First-principles data

| compound | space group | system | measured | method | remark | highest-frequency Γ mode without LO–TO splitting [cm-1] |
|---|---|---|---|---|---|---|
| Au2AgZn | No. 123 | at 8 gigapascals | - | PET-OMAD-S (machine-learned potential) | without LO-TO splitting | 204 |
| YCuRh2C | No. 123 | - | - | GGA-PBEsol | without LO-TO splitting | 498 |
| Cs2TeO4 | No. 139 | - | - | GGA-PBEsol | doubtful: it relaxed to a cell whose proportions differ from the given one's by over 8%; without LO-TO splitting | 709 |
| WO3 | No. 113 | (001) plane strained biaxially by +1.5%, remaining dimensions unchanged | - | MACE-MPA-0 (machine-learned potential) | without LO-TO splitting | 949 |
| CuZnAs | No. 186 | (11-20) plane strained biaxially by +2.4%, remaining dimensions unchanged | - | HSE | without LO-TO splitting | 215 |
| Sr2Ru4Si3Ge | Amm2 | - | - | MACE-MPA-0 (machine-learned potential) | without LO-TO splitting | 366 |
| InGa2Si | Pmmm | - | - | SevenNet-l3i5 (machine-learned potential) | doubtful: it relaxed to a cell whose proportions differ from the given one's by over 8%; without LO-TO splitting | 138 |
| Ta4Mo3 | No. 191 | - | - | SevenNet-l3i5 (machine-learned potential) | without LO-TO splitting | 267 |
| Ni2PtPd | No. 123 | - | - | SevenNet-0 (machine-learned potential) | without LO-TO splitting | 224 |
| GeSnS2Se2 | No. 6 | - | - | rVV10 | without LO-TO splitting | 304 |
| chalcostibite CuSbS2 | Pnma | +3.6% uniaxial strain along [100] | CuSbS2 (orthorhombic chalcostibite, Pnma): highest zone-centre phonon = 332 cm⁻¹ (film, Raman spectroscopy) | PET-OMat-S (machine-learned potential) | without LO-TO splitting | 322 |
| Mg5NbO6 | No. 12 | - | - | SevenNet-l3i5 (machine-learned potential) | without LO-TO splitting | 601 |